Formula, Space group, Case, Functional, Calculated minimum direct energy gap [eV], experiment
monoclinic Mg₂YPO₆, Cc, -, PBE0, 6.074, -
CdHg2Zn5S8, Pm, -, PBE0@PBE, 2.840, -
rock salt CaO, -, under 9 GPa, GW (G0W0 from PBE), 6.349, "CaO (NaCl type, Fm-3m) at ambient pressure: smallest direct gap = 6.88 eV (single crystal, 2 K, direct gap at X point)"
SnAsSe₃, -, "2D sheet, uniaxial ΔL/L0 = +1.2% along the in-plane direction orthogonal to a shortest lattice vector", HSE03, 1.141, -
monoclinic ordered Sc₀.₅In₀.₅N, C2/m, (001)-plane biaxial strain: +1%, HSE06 hybrid DFT, 2.522, -
cubic Rb₂KAsF₆, Fm3̄m, -, HSE06@PBE, 5.979, -
GeSi7C8, P3m1, -, r2SCAN meta-GGA, 3.672, -
trigonal ordered ZnS₀.₈₇₅Se₀.₁₂₅, P3m1, +3% [0001] uniaxial strain, DFT (PBEsol), 1.467, -
trigonal ordered CdS₀.₅Te₀.₅, P3m1, -, HSE06 hybrid DFT, 0.938, -
rock-salt SrO, Fm-3m, -, HSE06 hybrid DFT, 4.888, "smallest direct gap = 5.79 eV (at X, at an unstated temperature, by optical measurements, on a single crystal)"
PtSe2, -, sheet, HSE06 hybrid DFT, 2.188, -
tetragonal GaBAs₂, P4̄m2, under 4 GPa, DFT (PBEsol), 0.564, -